Calculated properties

IrNiSi2 (Pmn21), (100) surface, 3.5 Å film by DFT (PBE) -> WF 4.55 eV
trigonal GeSe2 (P-3m1), sheet, 3 layers thick by RPBE+SOC -> WF 5.42 eV
(11-20)-oriented hexagonal ZrTi2 surface (P-6m2), film 9.4 angstroms in thickness by DFT (LDA) -> WF 4.38 eV
hexagonal NbSe2 (P63/mmc), sheet, 5 layers thick by DFT (LDA) -> WF 5.84 eV; vs observed: NbSe2 (P63/mmc): work function = 5.9 eV
monoclinic Mo3SnTe8 (Pm), sheet, 2 layers thick by DFT (LDA) (remark: doubtful) -> WF 4.78 eV
silver subfluoride (Ag2F), (11-20) surface, film 7.6 angstroms in thickness by r2SCAN+SOC -> WF 4.33 eV
FePd (R-3m), (11-20) surface, 8.0 Å film by DFT (PBE) -> WF 4.47 eV
(10-10)-oriented trigonal TiNb3Ru6Al2 surface (P-3m1), film 11.3 angstroms in thickness by rev-vdW-DF2 -> WF 4.19 eV
(001)-oriented B1 ZrC surface, film 11.8 angstroms in thickness by RPBE -> WF 3.91 eV; vs observed: ZrC (Fm-3m): work function = 3.8 eV
MoGeO4 (Cmmm), (010) surface, 10.1 Å film by DFT (r2SCAN) (remark: not the ground state) -> WF 5.31 eV
TaSn3Se8 (C2/m), sheet, 1 layer by r2SCAN+D3(BJ) -> WF 5.61 eV
MoTe2 (P21/m), sheet, 1 layer by PBE+D3(BJ) -> WF 4.42 eV; vs observed: MoTe2 (1T' (monoclinic), P21/m): work function = 4.5 eV (film, UPS)
Ti3Sn (Pm-3m), (111) surface, 7.2 Å film by DFT (PBE) -> WF 4.20 eV
(10-10)-oriented α-Na2MgPb surface, film 17.8 angstroms in thickness by DFT (PBE) -> WF 3.34 eV
Zr2AlN (P63/mmc), (10-10) surface, 14.1 Å film by DFT (PBEsol) -> WF 3.27 eV
(110)-oriented orthorhombic HfTiGe2Si2 surface (F222), film 6.5 angstroms in thickness by DFT (LDA) -> WF 4.77 eV